Calculated properties

## In$_{2}$Ir(101) surface in #140, 8.5 Å film
DFT-r2SCAN results
work function: 4.51 eV

## Pt7Ni2 in P-31m
DFT-PBEsol results
remark: without LO-TO splitting
highest zone-center phonon frequency: 215 cm⁻¹

## hexagonal barium titanate, Sb substituting for Ti (site 1 of 2), 1 in 6
DFT-PBEsol results
remark: doubtful
net spin moment of the cell: 0.199 μB
largest spin moment on one atom: 0.077 μB

## AlCTa$_{2}$ MAX phase in #194, neutral B interstitial defect, 32-atom cell, from the pure elements
MACE-MPA-0 (machine-learned potential) results
remark: doubtful
formation energy: 0.59 eV

## Co$_{2}$Ni$_{4}$Zr(101) surface in #139, 11.0 Å film
AM05 results
net magnetic moment: 0.57 μB per atom

## AgIn3 in P-6m2
r2SCAN+D3(BJ) results
volume: 23.1 Å³ per atom

## S$_{2}$Sb$_{5}$Se$_{5}$(100) surface in #12, 13.1 Å film
DFT-r2SCAN results
density of states within about 0.2 eV of the Fermi level: 0.195 states/eV per atom

## copper germanium sulfide (Cu$_{2}$GeS$_{3}$) in #44, Cl substituting for S (next to 3 Cu and 1 Ge), 1 in 15
r2SCAN+D3(BJ)-ATM results
remark: doubtful: it includes the strain energy of another functional's geometry
substitution energy: 0.53 eV

## MoS$_{2}$Se$_{2}$W in #156
r2SCAN+D3(BJ) results
theoretical widest gap near the Fermi level: 0.951 eV
theoretical gap between filled and empty levels: 0.951 eV
experiment: MoS2Se2W (alloy, P63/mmc): optical gap 1.74 eV (nanostructure, UV-Vis absorbance)

## Li3SbNi2O6 in C2/m, (010) surface, 4.5 Å film
HISS results
theoretical band gap: 4.29 eV

## Y6Pt13Ga4 in Im-3m, Ag substituting for Pt (6-fold site), 1 in 26
DFT-r2SCAN results
density of states within about 0.4 eV of the Fermi level: 0.391 states/eV per atom

## GeLa$_{4}$P$_{2}$(010) surface in #63, 13.7 Å film
DFT-PBEsol results
surface energy: 1.20 J/m²

## La$_{2}$MgP$_{2}$, (100)-cut slab, about 12 Å thick (on the ordered crystal's own axes), with Sc for the outermost La
PBEsol+SOC results
density of states within about 0.2 eV of the Fermi level: 0.565 states/eV per atom

## Al$_{2}$Mn in #63, Pb substituting for Al (next to 6 Al and 6 Mn), 1 in 24
DFT-r2SCAN results
remark: not the ground state
density of states within about 0.4 eV of the Fermi level: 0.453 states/eV per atom
spin polarisation near the Fermi level: -24.89 %
net spin moment of the cell: 29.35 μB
largest spin moment on one atom: 2.923 μB

## AgMn$_{3}$N in #115, neutral N monovacancy, 30-atom cell
DFT-r2SCAN results
mean outward shift of the defect site's first shell of neighbours: -0.041 Å
largest shift of a host atom: 0.051 Å

## C$_{3}$Mo$_{4}$Si in #25, B substituting for C (site 2 of 3), 8.33% B
DFT-r2SCAN results
lattice constant a: 2.973 Å
lattice constant b: 6.005 Å
lattice constant c: 5.190 Å
mean distance from the doped site to its 6 nearest neighbours: 2.344 Å
change in volume per atom: 0.441 %

## PbSnO3 in C2/m, (100) surface, 6.3 Å film
DFT-HSE06 results
share of 589 nm light that the free film absorbs: 0.000 %
share of 193 nm light that the free film absorbs: 7.209 %

## K3NbO2Se2 in Fmm2
DFT-PBEsol results
transverse speed of sound in a polycrystal: 1.706 km/s
elastic Debye temperature: 183.5 K

## BFe$_{6}$Ge$_{2}$ in #189, Sb substituting for Ge, 1 in 6
MACE-MPA-0 (machine-learned potential) results
substitution energy: 1.13 eV

## InGa3P2Sb2 in P-4m2
DFT-r2SCAN results
lattice constant a: 4.179 Å
lattice constant c: 11.80 Å

## NiAs-type IrSn in P63/mmc, Bi substituting for Ir, 5.56% Bi
DFT-r2SCAN results
lattice constant a: 4.060 Å
lattice constant c: 5.584 Å
mean distance from the doped site to its 8 nearest neighbours: 2.927 Å
change in volume per atom: 2.652 %

## AlGaN$_{2}$Ti$_{4}$ in #187
PET-OMAD-S (machine-learned potential) results
shear modulus (Hill average): 101.2 GPa
Young's modulus (Hill average): 246.8 GPa
elastic constant C11: 272.5 GPa
elastic constant C12: 79.33 GPa
elastic constant C13: 86.10 GPa
elastic constant C33: 271.6 GPa

## ordered In$_{0.5}$Al$_{0.5}$Se(110) surface in #2, 14.1 Å film
vdW-DF3-opt1 results
ionization potential: 5.14 eV

## MoPdV$_{2}$(110) surface in #123, 4.3 Å film
HSE12s+SOC results
density of states within about 0.2 eV of the Fermi level: 0.550 states/eV per atom

## TeTi$_{2}$ in #139
r2SCAN-L results
density of states within about 0.4 eV of the Fermi level: 0.885 states/eV per atom

## CuPd$_{2}$(110) surface in #139, 9.6 Å film
DFT-HSE06 results
density of states within about 0.2 eV of the Fermi level: 0.488 states/eV per atom

## CdMg$_{2}$S$_{4}$Zn in #121, Ga substituting for Cd, 1 in 4
DFT-PBEsol results
substitution energy: 1.03 eV

## K2Al2SeS3 in P1
DFT-PBEsol results
volume: 27.0 Å³ per atom

## C$_{3}$NbTaW$_{2}$ in #160
BEEF-vdW results
density of states within about 0.4 eV of the Fermi level: 0.455 states/eV per atom

## CeNiAl4 in Cmcm
HSEsol+SOC results
theoretical band gap: 0.00 eV
experiment: band gap 0 eV (a metal, no gap)

## Y2NiF8 in C2/m, (110) surface, 16.5 Å film
DFT-r2SCAN results
remark: doubtful: two programs disagree under PBEsol
theoretical band gap: 3.25 eV

## AuMgPdZn(110) surface in #216, 6.6 Å film
DFT-r2SCAN results
mean distance to the nearest neighbour: 2.658 Å
distance between the film's outermost nuclei: 4.808 Å
shortest distance between two atoms: 2.577 Å